Calculated properties

r2SCAN run on zinc-blende InP (F-43m) finished: mean atomic volume = 26 A^3/atom; vs lab value: volume = 25.27 Å³/atom (diffraction)
PBEsol run on (10-10) 4H-SiC surface, slab thickness 8.0 Å, H-passivated finished: valence band maximum below the vacuum level = 5.0 eV
PBEsol run on (100) orthorhombic MoGe2 surface (Pnma, No. 62), 9.5 Å thick layer finished: average DOS within approximately ±0.2 eV of the Fermi level = 0.587 states/eV per atom
r2SCAN run on trigonal Sn3N4 (P31c, No. 159), C_{N} (site 4 of 4), substituted fraction x = 1/16 finished: unit-cell parameter a = 9.151 Å, lattice parameter c = 6.582 Å, ⟨dNN⟩ (dopant site, 3-fold coordination) = 2.111 Å, ΔV/V (per-atom volumes) = 0.652 %
vdW-DF run on hexagonal LaIr3B2 (P6/mmm, No. 191) finished: average DOS within approximately ±0.4 eV of the Fermi level = 0.397 states/eV per atom
r2SCAN run on HfZrV4H8 (I-4) finished: average DOS within approximately ±0.4 eV of the Fermi level = 0.451 states/eV per atom
PBE+D3(BJ) run on rutile GeO2 (P42/mnm), (001) surface, 5.8 Å film (remark: doubtful: it includes the strain energy of another functional's geometry) finished: surface energy = 1.5 J/m2
PBE+D3(BJ) run on SnGeSi2O8 (Pm) (remark: doubtful: it includes the strain energy of another functional's geometry) finished: SnSiO4–GeSiO4 mixing energy (Pmn21 endmembers as reference) = 17.52 meV atom⁻¹
PBEsol run on (10-10) trigonal Au5CuSn6 surface (P-3m1, No. 164), 3.7 Å thick layer finished: work function φ = 4.4 eV
PBE run on orthorhombic ordered PdGe0.5Si0.5 (Pmc21, No. 26) finished: formation energy from the elements = -0.5 eV per atom
LDA run on rhombohedral ordered Sn0.375Ge0.625 (R3m, No. 160) finished: average DOS within approximately ±0.4 eV of the Fermi level = 0.087 states/eV per atom
PBEsol run on PdNiGe2 (Pmn21), (100) surface, 3.5 Å film finished: average DOS within approximately ±0.2 eV of the Fermi level = 0.576 states/eV per atom
PBEsol+D3(BJ) run on β-Si3N4 (P63/m), (0001) surface, 4.3 Å film finished: calculated E_gap = 1.2 eV; vs lab value: bulk Si3N4 (amorphous): band gap = 4.8 eV (photoelectron spectroscopy)
PBE+U run on rhombohedral ordered TiAl0.5Ga0.5O3 (R3, No. 146) (remark: doubtful: it includes the strain energy of another functional's geometry) finished: TiAlO3–TiGaO3 mixing energy (R3c endmembers as reference) = 3.857 meV atom⁻¹
PET-OMat-S (machine-learned potential) run on rhombohedral ordered Cd0.75Hg0.25Se (R3m, No. 160), V_{Hg}^0, 32-atom supercell, elemental reference states finished: ΔEf = 2.0 eV
r²SCAN+rVV10 run on rhombohedral InGaAsBi (R3m, No. 160), Zn_{In}, substituted fraction x = 1/7 finished: substitution energy E_sub = 0.3 eV